Calculated properties

Formula, Symmetry, Case, Theory, Result, experiment
In1 N2 Sc1, No. 160, -, PET-OMAD-S (machine-learned potential), shear modulus (Hill average) 45.13 GPa; Young's modulus (Hill average) 121.9 GPa; elastic constant C11 216.3 GPa; elastic constant C12 106.0 GPa; elastic constant C13 89.91 GPa; elastic constant C33 223.7 GPa, -
Al2 As1 Ga1 N2, No. 119, -, PET-MAD-S 1.6 (machine-learned potential), shear modulus (Hill average) 65.27 GPa; Young's modulus (Hill average) 169.3 GPa; elastic constant C11 196.3 GPa; elastic constant C12 105.8 GPa; elastic constant C13 111.9 GPa; elastic constant C33 200.0 GPa, -
Mg3Bi2, P-3m1, on the lattice of Mg3Sb2, PBE, shear modulus (Hill average) 19.07 GPa; Young's modulus (Hill average) 50.83 GPa; elastic constant C11 76.42 GPa; elastic constant C12 45.24 GPa; elastic constant C13 31.78 GPa; elastic constant C33 86.44 GPa, "unstrained Mg3Bi2 (P-3m1): shear modulus = 13.4 GPa (resonant ultrasound spectroscopy), Young's modulus = 36 GPa (by resonant ultrasound spectroscopy)"
Al1 P2 Sc1, No. 156, -, LDA, shear modulus (Hill average) 16.06 GPa; Young's modulus (Hill average) 45.03 GPa; elastic constant C11 106.7 GPa; elastic constant C12 56.85 GPa; elastic constant C13 63.11 GPa, -